Computed values

| Compound | Symmetry | Case | Theory | Remark | top zone-centre optical mode [cm⁻¹] | observed |
|---|---|---|---|---|---|---|
| potassium iododichloride | R$\bar{3}$m | - | r2SCAN | without LO-TO splitting | 259 | - |
| Hf1 Mo1 Pd1 Ti1 | F$\bar{4}$3m | - | PBEsol | without LO-TO splitting | 232 | - |
| Cd3 Hg1 S1 Te3 | P3m1 | using the HgZn$_3$STe$_3$ cell parameters | MACE-MPA-0 (machine-learned potential) | without LO-TO splitting | 286 | - |
| Bi1 Cd1 Na1 Sr1 | F$\bar{4}$3m | - | PBEsol | without LO-TO splitting | 138 | - |
| Li3 Nb1 S3 Te1 | R3m | +1% equibiaxial strain in (0001) | PBEsol | without LO-TO splitting | 474 | - |
| diindium trioxide | C2/m | uniaxial strain ∥ [100]: -3% | PET-OMAD-S (machine-learned potential) | without LO-TO splitting | 665 | In2O3 (Ia-3): highest zone-centre phonon 636 cm⁻¹ (at 10 K, by Raman spectroscopy, on a single crystal) |
| Al1 Lu2 O6 Y1 | R$\bar{3}$ | using the La$_2$YAlO$_6$ cell parameters | r2SCAN | without LO-TO splitting | 608 | - |
| Cd1 S1 Se2 Zn2 | Cm | uniaxial strain ∥ [100]: +3% | PBEsol | without LO-TO splitting | 288 | - |
| Ag1 Pd1 Rh1 Zr1 | Pmmm | - | r2SCAN | without LO-TO splitting | 209 | - |
| Ag2Cu2TiSe4 | I-42m | on the lattice of Ag2Cu2TiS4 | PBEsol | without LO-TO splitting | 369 | - |
| As1 Cu1 O4 Pb1 | P$\bar{1}$ | -1.5% equibiaxial strain in (001) | r2SCAN | without LO-TO splitting | 834 | - |
| S6 Sn1 Ti1 Zr1 | Cm | - | rVV10 | without LO-TO splitting | 343 | - |